Simulation summary

Crystal; Space group; System; Method; Remark; Formation energy [eV per atom]; experimental value
Al4PdRh; #129; (2,2) superlattice; GGA-PBEsol; -; -0.6; -
AsGa3P2; #119; -; MS2; doubtful: it includes the strain energy of another functional's geometry; -0.4; -
Fe4NiPt; #191; -; GGA-PBEsol; -; 0.0; -
GaNbTa; #194; -; GGA-PBEsol; -; -0.2; -
2H-TaS2; P63/mmc; -; r²SCAN+D3(BJ); -; -1.3; formation enthalpy -354 kJ/mol (powder, Kubaschewski's thermochemical tables)
MnSeTe; -; atomically thin sheet; DFT-LDA; doubtful: it includes the strain energy of another functional's geometry; -0.1; -
MoAl5; P6322; -; HSE; -; -0.3; -
Al2CuRu2; #107; -; GGA-PBEsol; -; -0.3; -